DFT results

r2SCAN predicts that ZnCo in #51 has a largest local moment of 1.79 Bohr magnetons, a magnetisation μ0M of 0.00 T, a magnitude of the spin polarisation of the Fermi-level density of states of 0.00 % and an energetic preference for ferromagnetism over the lowest-lying alternative ordering of -39.1 meV per magnetic atom. r²SCAN+rVV10 predicts that CdGa2GeSb4 in I-4 has an incompressibility of 52 GPa. G₀W₀@r²SCAN gives V₃Nb₅Ba₂O₁₁N in #38 a reduction in band dispersion at EF by G₀W₀ corrections to r²SCAN of -3 %, an occupied bandwidth from G₀W₀ on top of r²SCAN of 8.23 eV and a quasiparticle renormalization factor Z at EF from G₀W₀ on top of r²SCAN of 0.64. DD-RSH-CAM predicts that VLiO₃ in #9 has a calculated E_gap of 7.33 eV. In experiments on VLiO3 (C2/c), the band gap is 3.1 eV (powder, 295 K, diffuse reflectance). r²SCAN+rVV10 predicts that a (011̄5)-oriented surface of SnPo in #160 has a surface energy σ of 0.37 J/m^2. r²SCAN+U+rVV10 gives Fe₂KCsSi₂O₈ in #4 an incompressibility of 34 GPa. r²SCAN+rVV10 gives a (101̄7)-oriented surface of Hf₅NiBa₆O₁₈ in #166 (spin-unpolarized) a surface energy σ of 1.40 J/m^2. r2SCAN gives ZnAl2GeN4 in P-42m a high-frequency dielectric constant ε∞ (r2SCAN) of 4.89. r2SCAN predicts that NbLa₂BaN₄F in #140 has a ΔEf of -1.92 eV/atom. DD-RSH-CAM predicts that Si₂CN₄ in #41 has a calculated lowest direct band-to-band transition energy minus band gap in DD-RSH-CAM of 0.05 eV. HSE06 predicts that MnLa₂BaN₅ in #140 has a calculated E_gap of 0.13 eV. r2SCAN gives In₃S₄ in #65 a ΔEf of -0.71 eV/atom.